compound; symmetry; case; experiment; method; remark; result
orthorhombic ordered Ga0.5Al0.5P0.5Sb0.5; Pmm2, No. 25; -; -; DFT (PBEsol); doubtful: the gap is so narrow that the bands may be inverted; conduction-band effective mass 0.15 m₀
rhombohedral indium cobalt bismuth sulfide InCo3BiS2; R-3m, No. 166; +1.5% equibiaxial strain in (0001); -; DFT (PBE); -; "near-Fermi-level density of states (DOS, window half-width ≈ 0.2 eV) 0.390 states/eV per atom; spin polarization near the Fermi level 47.44 %; maximum site-projected spin moment 0.351 μ_B"
tetragonal strontium niobium titanium oxide Sr2NbTiO6; P4/mmm, No. 123; -1.5% equibiaxial strain in (110); -; DFT (PBEsol); doubtful: the k-mesh, or the interpolation on it, may be too coarse; near-Fermi-level density of states (DOS, window half-width ≈ 0.2 eV) 0.186 states/eV per atom
monoclinic ordered PdNi3Ge3.5Si0.5; Pm, No. 6; -; -; AM05; -; near-Fermi-level density of states (DOS, window half-width ≈ 0.4 eV) 0.314 states/eV per atom
rhombohedral lanthanum neodymium hydride LaNdH6; R-3m, No. 166; -; -; PET-OMat-S (machine-learned potential); -; "elastic modulus C44 28.77 GPa; isotropic Poisson ratio (VRH) 0.326; polycrystalline longitudinal elastic wave velocity vl 4.553 km/s; S-wave velocity of the polycrystalline material 2.313 km/s; Debye temperature from elastic constants 353.8 K"
HfN; Fm-3m; on the lattice of TiN; "unstrained HfN (NaCl type, Fm-3m): Young's modulus = 464 GPa; unstrained HfN (cubic, Fm-3m): shear modulus = 202 GPa"; DFT (PBEsol); -; "near-Fermi-level density of states (DOS, window half-width ≈ 0.2 eV) 0.243 states/eV per atom; avg. Fermi velocity vF 12.85 10⁵ m/s; Voigt–Reuss–Hill shear modulus 277.3 GPa; polycrystalline Young's modulus (Hill) 726.5 GPa; elastic modulus C11 1463 GPa; elastic modulus C12 223.9 GPa"
orthorhombic indium gallium aluminum phosphide InGaAlP3; Imm2, No. 44; -; -; GFN1-xTB (tight binding); -; Debye temperature from elastic constants 353.2 K
fluorite-type strontium bromide; -; -; -; DFT (PBEsol); -; static k value 8.4
orthorhombic In3PSb2; Fmmm, No. 69; -; -; SCAN; doubtful: the cell's symmetry or starting geometry may have kept it from a lower structure; near-Fermi-level density of states (DOS, window half-width ≈ 0.4 eV) 0.526 states/eV per atom
monoclinic GeSi2; C2/m, No. 12; +3.6% strain applied along the [100] axis; -; DFT-LDA; -; "energy relative to the unstrained structure 13.64 meV/atom; uniaxial normal stress (compression negative) 5.927 GPa"
rhombohedral chromium tin oxide CrSnO3; R3, No. 146; -; -; RPBE+U; not the ground state; "near-Fermi-level density of states (DOS, window half-width ≈ 0.2 eV) 0.441 states/eV per atom; maximum site-projected spin moment 2.832 μ_B"
trigonal lanthanum scandium gallium nitride LaScGaN3; P3m1, No. 156; with the lattice vectors of YScGaN3; -; DFT (PBE); -; calculated band gap 0.49 eV
orthorhombic MgCdH3F; Amm2, No. 38; -; -; DFT (PBEsol); -; conduction-band effective mass 0.39 m₀
orthorhombic ordered Sn0.5Si0.5O2; Cmmm, No. 65; Pm configuration, 67% heteroatomic pairs; -; SevenNet-l3i5 (machine-learned potential); -; relative energy E_rel (reference: Pmn21 ordering) -14.93 meV/atom
monoclinic CoPt3Ge2Si2; Pm, No. 6; -; -; DFT (PBEsol); -; heat of formation -0.59 eV/atom
zinc-blende ZnS; F-43m; -0.8% uniaxial strain along [001]; unstrained ZnS (F-43m): volume = 19.78 Å³/atom (diffraction); DFT (PBE); -; average volume per atom 20.1 Å³ per atom